Simulation summary

| Formula | Space group | Case | Method | Remark | Volume [Å3/atom] | experiment |
|---|---|---|---|---|---|---|
| Cd3Zn3Se5Te | P3m1 | - | HSE06 | - | 27 | - |
| dicobalt arsenide (Co2As) | I4/mmm | - | r2SCAN-L | - | 13 | Co2As (P-62m): volume 12.40 Å³/atom (diffraction) |
| Zr3NbTi2Ge4 | Amm2 | - | PBEsol | - | 17 | - |
| Ag2ZnGeSe4 | I-42m | - | BEEF-vdW | - | 26 | - |
| SrGeBr6 | Fm-3m | - | SevenNet-0 (machine-learned potential) | - | 44 | - |
| SnPtS4 | Imma | - | PET-OMat-S (machine-learned potential) | - | 23 | - |
| TaCuSi | P63/mmc | - | r2SCAN | - | 14 | - |
| K2Tl3 | I4/mmm | - | PBEsol | - | 38 | - |
| NiCuSn | Imma | at 4.5 GPa | r2SCAN | - | 14 | - |
| CsK2Au3C6 | C2/m | - | PBEsol | - | 26 | - |
| Pd2CuSn | P4/mmm | - | rev-vdW-DF2 | - | 15 | - |
| NaGaGeSe4 | I-4 | - | MACE-MPA-0 (machine-learned potential) | - | 28 | - |
| YLu5Ru4Ni2 | I4/mmm | - | PBEsol | - | 18 | - |
| NaGeBi | P63mc | - | r2SCAN | - | 30 | - |
| SrPtSi3 | I4mm | - | r2SCAN | - | 19 | - |
| Pt4NiHg | P4/mmm | - | LDA | - | 15 | - |
| Tl2RhF6 | Fm-3m | [110] axis strained uniaxially by -3% | r2SCAN | - | 17 | - |
| L12 FePt3 | Pm-3m | - | MACE-MPA-0 (machine-learned potential) | not the ground state | 15 | volume 14.42 Å³/atom (diffraction) |
| Rb2Al2BiAsH2 | Pm | [010] axis strained uniaxially by -2.4% | r2SCAN | - | 26 | - |
| CaMg2Ir | Cmcm | -1% biaxial strain in the (001) plane | PBEsol | - | 21 | - |
| Ta3NiGe2Si2 | Pmm2 | - | PBEsol | - | 15 | - |
| C2H6Zn | P21/c | - | r2SCAN+D3(BJ) | - | 9 | volume 10.61 Å³/atom (150 K, diffraction) |
| paraelectric lithium tantalate | - | - | HSE06 | - | 11 | LiTaO3 (R3c): volume 10.57 Å³/atom (293 K, diffraction) |
| Hf6NO | P-3 | - | MACE-MPA-0 (machine-learned potential) | - | 17 | - |
| β-tin selenide | - | - | rev-vdW-DF2 | - | 27 | SnSe (Fm-3m): volume 27.27 Å³/atom (diffraction) |
| Ti4Co2AgIn4 | P2/m | - | r2SCAN | - | 18 | - |
| C6H10O3 | P32 | P = 6 GPa | rVV10 | - | 7 | C6H10O3 (P32) at ambient pressure: volume 8.81 Å³/atom (180 K, diffraction) |
| ZrSeTe | C2/m | -0.8% uniaxial strain along [010] | rev-vdW-DF2 | - | 28 | - |
| C6H11I3N2O | P21/c | P = 2 GPa | B3LYP | - | 13 | C6H11I3N2O (P21/c) at ambient pressure: volume 13.64 Å³/atom (150 K, diffraction) |
| Zr4O2SbS | P-6m2 | - | SevenNet-l3i5 (machine-learned potential) | doubtful: it relaxed to a cell whose proportions differ from the given one's by over 8% | 16 | - |
| Hf2ZrW3N6 | P-62m | - | TPSS | - | 11 | - |
| AsOF | Cc | - | HSE06+D3 | - | 17 | - |